Formula, Symmetry, System, Method, Remark, Result, measured
21H-carborundum, -, -1.5% (0001) biaxial strain, DD-RSH-CAM, -, calculated direct band gap 4.008 eV, "unstrained SiC (3C, F-43m): smallest direct gap 6.0 eV (298 K)"
TiMoNiCo5, "Pmm2, #25", -, PBEsol, -, total magnetic moment per atom 0.45 μB per atom, -
MgCdHg2Se4, "P3m1, #156", -3% (0001) biaxial strain, r2SCAN, -, V/N 27.7 Å³/atom, -
Ba2CoB2O6, "R-3m, #166", +1.2% (0001) biaxial strain, r2SCAN, -, total magnetic moment per atom 0.27 μB per atom, -
InGaAs2, P3m1, on the lattice of InGaSb2, vdW-DF2, -, lowest ω_opt(Γ) (< 0 if imaginary) 45.31 cm-1, -
C6H12O6Re2S2, "P-1, #2", at 8 GPa, LDA, doubtful, mh* (harmonic average over directions) 1.569 m0, -
elemental chlorine, "Fmmm, #69", -, r2SCAN0, -, calculated band gap 4.42 eV, -
ZrNb5C4, "P3m1, #156", -, r2SCAN, -, V/N 13.8 Å³/atom, -
UHf2O6, "C2/m, #12", -, r2SCAN, -, largest local spin magnetic moment μ_spin 1.999 μ_B, -
YAu2GaAl, "P4/nmm, #129", +1.6% (001) biaxial strain, r2SCAN, -, lattice strain Δd/d0 of the (001) planes -2.012 %, -
MoPd2, Fmmm, on the lattice of CrPd2, r2SCAN, -, density of states N(E) averaged over approximately EF ± 0.4 eV 0.733 states/eV per atom, -
MnFeCo2Ni4, Pmm2, -3% biaxial strain in the (001) plane, PBEsol, -, density of states N(E) averaged over approximately EF ± 0.2 eV 1.062 states/eV per atom; spin polarization P close to the Fermi level -4.38 %; largest local spin magnetic moment μ_spin 2.920 μ_B; strain energy Es 17.68 meV per atom; mean in-plane normal stress in the tension-positive convention -9.472 GPa, -
Sr5PbTe6, P-31m, -, PBEsol, -, ΔEf -1.45 eV atom⁻¹, -
Mn3Co3Ni, "I4mm, #107", -, PBEsol, not the ground state, V/N 10.1 Å³/atom, -
open-framework elemental silicon (Si24), -, uniaxially strained by -0.8% along [001], HSE06, -, calculated band gap 1.04 eV, "unstrained Si (Cmcm): band gap 1.29 eV (powder, optical absorption edge)"
alpha′-CoFe, -, +3% (110) biaxial strain, EAM (force field), -, V/N 11.8 Å³/atom, unstrained CoFe (Pm-3m): volume 11.66 Å³/atom (diffraction)
hafnium(IV) telluride, "P63mc, #186", -, r2SCAN+D3(BJ), -, ΔEf -0.98 eV atom⁻¹, -
FePt2Ni6, C2/m, -, HSE06, -, density of states N(E) averaged over approximately EF ± 0.2 eV 0.393 states/eV per atom; spin polarization P close to the Fermi level -40.15 %; largest local spin magnetic moment μ_spin 3.473 μ_B, -
Mg6S5Te, "R3, #146", -, HSE06, -, calculated direct band gap 3.681 eV, -
Ag2Cu3PdSn2, "Pm, #6", -, PBEsol, -, V/N 15.6 Å³/atom, -
CrPt3, "I4/mmm, #139", ferromagnetic, MVS, -, total magnetic moment per atom 0.85 μB per atom, "CrPt3 (Cu3Au type, Pm-3m): saturation moment per atom 0.545 μB (0 K, ordered state)"
NiPbF6, "R-3, #148", -, r2SCAN, doubtful, lattice parameter c 14.23 Å, "a = 5.21, c = 14 Å"
Cu2ZnGeS3Te, Aem2, -, r2SCAN, -, ΔEf -0.45 eV atom⁻¹, -
ZrTaW2C4, "C2/m, #12", at 3 GPa, MACE-MPA-0 (machine-learned potential), -, V/N 11.1 Å³/atom, -
C6H5NO2, "P-1, #2", at 1 GPa, M06-SX, -, calculated direct band gap 4.793 eV, -
magnesium hexafluorostannate, "P312, #149", -, PET-MAD-S 1.6 (machine-learned potential), -, lowest ω_opt(Γ) (< 0 if imaginary) 136.2 cm-1, -
Zn2Hg2SSe3, "P3m1, #156", -, PET-MAD-S 1.6 (machine-learned potential), -, ΔEf -0.54 eV atom⁻¹, -
MnIrZn4, C2/m, +1.5% uniaxial strain along [100], HSE06, -, total magnetic moment per atom 0.00 μB per atom, -
CoPt6Sn, "P4/mmm, #123", -, LDA, -, density of states N(E) averaged over approximately EF ± 0.2 eV 1.280 states/eV per atom; spin polarization P close to the Fermi level -40.06 %; largest local spin magnetic moment μ_spin 2.081 μ_B, -
Al3B4N7, "R3m, #160", uniaxially strained by +1% along [11-20], LDA, -, calculated band gap 3.04 eV, -
Cd2Zn2Hg2S3Se3, P1, P1 order with 75% unlike pairs, r2SCAN, -, effective mass of electrons 0.09 m0, -
Nb2SnSe6, "C2/m, #12", -, r2SCAN+rVV10, -, calculated band gap 0.00 eV, -